Simulation summary

| Formula | Space group | Case | Theory | Remark | Result | expt. |
|---|---|---|---|---|---|---|
| CaLa5 (010) surface | C2/m | 5.6 Å thick layer | PBE | - | surface energy 0.79 J/m² | - |
| RuCoSi2 | - | thin film exposing the (001) face, approximately 9 Å thick | PBE | - | work function 4.52 eV | - |
| orthorhombic platinum monosilicide | Pnma | - | PBEsol | - | lattice constant a 5.567 Å; lattice constant b 3.605 Å; lattice constant c 5.918 Å; density 12.48 g/cm³; mean distance to the nearest neighbour 2.419 Å; shortest distance between two atoms 2.419 Å | a = 5.595, b = 3.603, c = 5.932 Å (diffraction, on the paper's own axes), density = 12.4 g/cm³ (300 K) |
| WC-type tantalum(III) nitride | - | neutral interstitial O, 36 atoms per supercell | PBE | - | largest shift of a host atom 0.159 Å | - |
| K2AlBZrO6 | R3m | - | PBEsol | doubtful: it includes the strain energy of another functional's geometry | formation energy -2.61 eV per atom | - |
| MgScB4 | Pmmm | In-for-Mg substitution, on 1 of 4 sublattice sites | PBE | - | density of states within about 0.4 eV of the Fermi level 0.208 states/eV per atom | - |
| L12 Pd3Au | Pm-3m | (111) surface, 6.8 Å film | PBEsol | - | surface energy 1.54 J/m² | - |
| Ca3Ag3AsP2 | P3 | neutral P vacancy (next to 3 Ag and 6 Ca), 27-atom cell | r2SCAN | doubtful: the moment doesn't fit the electron count, so bands are partly filled on this k-mesh | computed widest gap near the Fermi level 0.279 eV; computed gap between filled and empty levels 0.000 eV | - |
| LaIn2ScO6 | R3 | - | PBEsol | - | formation energy -2.59 eV per atom | - |
| HfN | P63/mmc | - | WC | - | computed band gap 0.00 eV | HfN (Fm-3m): band gap = 0 eV (a metal, no gap) |
| NaLiY2O4 | P2_1 | - | PBE0@PBE | - | computed widest gap near the Fermi level 6.753 eV; computed gap between filled and empty levels 6.753 eV | - |
| Mg2CdZnO4 | P3m1 | (11-20) surface, 8.2 Å film | PBE+D3(BJ) | - | ionization potential 5.52 eV | - |
| PtSb2 (platinum diantimonide) | P-3m1 | (11-20) facet, 9.8 Å thick layer | PBEsol | - | surface energy 0.93 J/m² | - |
| Hf4TiSnS12 | P-1 | - | rev-vdW-DF2 | - | energy of mixing from Hf2SnS6 and Hf2TiS6 in the C2/m structure 13.95 meV/atom | - |
| TaNb3AsP3 | Cm | Ge substituting for P (site 3 of 3), 1 in 9 | PBE | - | substitution energy 1.81 eV | - |
| Al8GeP7 | Cm | small pair separation | r2SCAN | doubtful: it includes the strain energy of another functional's geometry | interaction energy of the pair (negative for attraction) -0.809 eV | - |
| In3P2As | P3m1 | (11-20) surface, 4.2 Å film | LDA | - | ionization potential 5.43 eV | - |
| 3R-tungsten(IV) sulfide | - | 2D form, 2L | PBE+D3(BJ) | doubtful | electron affinity 3.83 eV | - |
| In2SiS | R3m | neutral In on the Si site, 28 atoms per supercell | LDA | - | density of states within about 0.4 eV of the Fermi level 0.249 states/eV per atom | - |
| SiO2 (silicon(IV) oxide) | I-4m2 | Bi-for-Si substitution (site 2 of 2), doped with 10% bismuth | AM05 | - | net spin moment of the cell 1 μB; largest spin moment on one atom 0.297 μB | - |
| MnCoPtNi | - | thin film exposing the (110) face, film thickness ~8 Å, plane indexed on the ordered lattice | r2SCAN | - | density of states within about 0.2 eV of the Fermi level 0.660 states/eV per atom; spin polarisation near the Fermi level -50.18 %; largest spin moment on one atom 3.893 μB | - |
| NbRuCoAl | P4mm | (110) surface, 6.5 Å film | r2SCAN | - | work function 4.63 eV | - |
| InGaSSe | R3m | I-for-S substitution (next to 3 In), on 1 of 8 sublattice sites | r2SCAN+D3(BJ) | - | lattice constant a 3.821 Å; lattice constant c 49.33 Å; mean distance from the doped site to its 3 nearest neighbours 2.970 Å; change in volume per atom 2.692 % | - |
| rock-salt PbSe | Fm-3m | (110) surface, 4.4 Å film | PBE | doubtful: it includes the strain energy of another functional's geometry | surface energy 0.18 J/m² | - |